Simulation summary

Calculations on CsCl-type LuHg [Pm-3m, No. 221] with PET-OMAD-S (machine-learned potential) yield a Voigt–Reuss–Hill shear modulus of 28.50 GPa, a Hill-averaged Young's modulus of 75.93 GPa, an elastic stiffness constant C11 of 100.6 GPa, an elastic stiffness constant C12 of 62.77 GPa, an elastic stiffness constant C44 of 37.54 GPa and a Poisson's ratio (Voigt–Reuss–Hill average) of 0.332. With DFT-PBEsol, we obtain for zinc blende GaAs [F-43m, No. 216] (-1.5% uniaxial strain along [110]) a Voigt–Reuss–Hill shear modulus of 43.26 GPa, a Hill-averaged Young's modulus of 108.2 GPa, an E_strained − E_unstrained of 1.984 meV/atom, a Poisson's ratio (Voigt–Reuss–Hill average) of 0.250 and a vL (polycrystal) of 4.935 km s⁻¹. As measured, unstrained GaAs (F-43m) has a shear modulus of 47 GPa (polycrystal, 298 K), a Young's modulus of 116 GPa and a longitudinal speed of sound of 5.24 km/s. As measured, unstrained GaAs (sphalerite, F-43m) has a Poisson's ratio of 0.29. With PET-OMAD-S (machine-learned potential), we obtain for monoclinic Mg6Bi3Sb [Cm, No. 8] a Voigt–Reuss–Hill shear modulus of 15.94 GPa, a Hill-averaged Young's modulus of 41.98 GPa, a max. Γ phonon freq. (computed cell) of 265.8 cm-1, a ΔE_mix vs. P-3m1 Mg3Sb2 and P-3m1 Mg3Bi2 of 2.209 meV/atom, a Poisson's ratio (Voigt–Reuss–Hill average) of 0.317 and a vL (polycrystal) of 3.292 km s⁻¹. Calculations on In2AlAs3 [P3m1] with PET-OMAD-S (machine-learned potential) yield a Voigt–Reuss–Hill shear modulus of 27.68 GPa, a Hill-averaged Young's modulus of 71.48 GPa, an elastic stiffness constant C11 of 99.77 GPa, an elastic stiffness constant C12 of 38.49 GPa, an elastic stiffness constant C13 of 32.03 GPa and an elastic stiffness constant C33 of 109.4 GPa. Calculations on rock salt BaSe (-0.75% biaxial strain in the (001) plane) with DFT-PBEsol yield a Voigt–Reuss–Hill shear modulus of 23.64 GPa, a Hill-averaged Young's modulus of 59.86 GPa, an E_strained − E_unstrained of 1.556 meV/atom, a mean in-plane stress σ∥ (positive = tensile) of -0.828 GPa and a Poisson's ratio (Voigt–Reuss–Hill average) of 0.266. With DFT-PBEsol, we obtain for ZnSiN2 [R-3m] (+1% biaxial strain in the (11-20) plane) a Voigt–Reuss–Hill shear modulus of 113.5 GPa, a Hill-averaged Young's modulus of 293.3 GPa, an E_strained − E_unstrained of 2.568 meV/atom, a mean in-plane stress σ∥ (positive = tensile) of 5.583 GPa and a Poisson's ratio (Voigt–Reuss–Hill average) of 0.292. Calculations on PdPtSn2 [P-3m1] with PET-OMat-S (machine-learned potential) yield a Voigt–Reuss–Hill shear modulus of 32.85 GPa, a Hill-averaged Young's modulus of 89.48 GPa, an elastic stiffness constant C11 of 132.3 GPa, an elastic stiffness constant C12 of 98.28 GPa, an elastic stiffness constant C13 of 79.39 GPa and an elastic stiffness constant C33 of 202.7 GPa. With DFT-PBEsol, we obtain for rhombohedral MgZnO2 [R-3m, No. 166] (-1.6% uniaxial strain along [1-100]) a Voigt–Reuss–Hill shear modulus of 86.79 GPa, a Hill-averaged Young's modulus of 223.9 GPa, an E_strained − E_unstrained of 2.117 meV/atom, an applied uniaxial stress (σ > 0 for tension) of -4.017 GPa and a Poisson's ratio (Voigt–Reuss–Hill average) of 0.290. With PET-OMat-S (machine-learned potential), we obtain for trigonal ScInN2 [P3m1, No. 156] a Voigt–Reuss–Hill shear modulus of 50.11 GPa, a Hill-averaged Young's modulus of 133.0 GPa, an elastic stiffness constant C11 of 211.4 GPa, an elastic stiffness constant C12 of 105.2 GPa, an elastic stiffness constant C13 of 90.93 GPa and an elastic stiffness constant C33 of 166.7 GPa. With PET-OMAD-S (machine-learned potential), we obtain for tetragonal Zn2TeSe [P-4m2, No. 115] a Voigt–Reuss–Hill shear modulus of 25.43 GPa, a Hill-averaged Young's modulus of 66.08 GPa, a max. Γ phonon freq. (computed cell) of 197.2 cm-1, a ΔE_mix vs. F-43m ZnSe and F-43m ZnTe of 22.27 meV/atom, a Poisson's ratio (Voigt–Reuss–Hill average) of 0.299 and a vL (polycrystal) of 3.993 km s⁻¹. Calculations on cubic NaH [Fm-3m, No. 225] with DFT-PBE yield a Voigt–Reuss–Hill shear modulus of 19.32 GPa, a Hill-averaged Young's modulus of 45.41 GPa, an elastic stiffness constant C11 of 43.97 GPa, an elastic stiffness constant C12 of 12.97 GPa, an elastic stiffness constant C44 of 22.39 GPa and a max. Γ phonon freq. (computed cell) of 839.6 cm-1. Calculations on zinc blende BP (at 5 GPa) with PET-OMAD-S (machine-learned potential) yield a Voigt–Reuss–Hill shear modulus of 138.0 GPa, a Hill-averaged Young's modulus of 329.1 GPa, an elastic stiffness constant C11 of 321.4 GPa, an elastic stiffness constant C12 of 107.2 GPa, an elastic stiffness constant C44 of 163.4 GPa and a Poisson's ratio (Voigt–Reuss–Hill average) of 0.193. Experiment gives BP (F-43m) at ambient pressure a shear modulus of 136 GPa, a Young's modulus of 362 GPa (polycrystal, nanoindentation), a C44 of 190 GPa (single crystal, picosecond interferometry at room temperature) and a Poisson's ratio of 0.19. Experiment gives BP (cubic, F-43m) at ambient pressure a C11 of 315 GPa (single crystal, 298 K). Experiment gives BP (zincblende, F-43m) at ambient pressure a C12 of 100 GPa (298 K, Brillouin scattering). Calculations on Heusler MgNi2In with PET-OMAD-S (machine-learned potential) yield a Voigt–Reuss–Hill shear modulus of 33.84 GPa, a Hill-averaged Young's modulus of 92.41 GPa, an elastic stiffness constant C11 of 123.4 GPa, an elastic stiffness constant C12 of 109.9 GPa, an elastic stiffness constant C44 of 83.32 GPa and a Poisson's ratio (Voigt–Reuss–Hill average) of 0.365. With PET-OMAD-S (machine-learned potential), we obtain for AlB2-type NbB2 [P6/mmm] a Voigt–Reuss–Hill shear modulus of 184.1 GPa, a Hill-averaged Young's modulus of 444.4 GPa, an elastic stiffness constant C11 of 523.2 GPa, an elastic stiffness constant C12 of 99.28 GPa, an elastic stiffness constant C13 of 175.4 GPa and an elastic stiffness constant C33 of 344.4 GPa. In experiments on it, the Young's modulus is 637.43 GPa (293 K). Calculations on chalcopyrite AgInSe2 [I-42d] with DFT-PBEsol yield a Voigt–Reuss–Hill shear modulus of 14.30 GPa, a Hill-averaged Young's modulus of 39.42 GPa, an elastic stiffness constant C11 of 65.60 GPa, an elastic stiffness constant C12 of 48.73 GPa, an elastic stiffness constant C13 of 48.32 GPa and an elastic stiffness constant C33 of 64.54 GPa. With PET-OMAD-S (machine-learned potential), we obtain for tetragonal Hf2ZrC2N [I4mm, No. 107] a Voigt–Reuss–Hill shear modulus of 163.7 GPa, a Hill-averaged Young's modulus of 398.2 GPa, an elastic stiffness constant C11 of 444.6 GPa, an elastic stiffness constant C12 of 171.4 GPa, an elastic stiffness constant C13 of 86.75 GPa and an elastic stiffness constant C33 of 528.5 GPa.